DFT (LDA) run on InMnHf2 (No. 123) finished: calculated Eg = 0.00 eV
DFT-HSE06 run on GdSF (gadolinium sulfofluoride) (No. 129) finished: calculated Eg = 1.83 eV; vs measured: band gap 2.53 eV (optical absorption edge)
rMS-RPBEl run on MnSiN2 (manganese silicon nitride) (No. 194) (remark: not the ground state) finished: calculated Eg = 0.00 eV; vs measured: MnSiN2 (Pna21): band gap 3.5 eV (powder, diffuse reflectance)
r2SCAN+SOC run on FePt2Ni (P4/mmm), -0.75% biaxial strain in the (001) plane finished: calculated Eg = 0.00 eV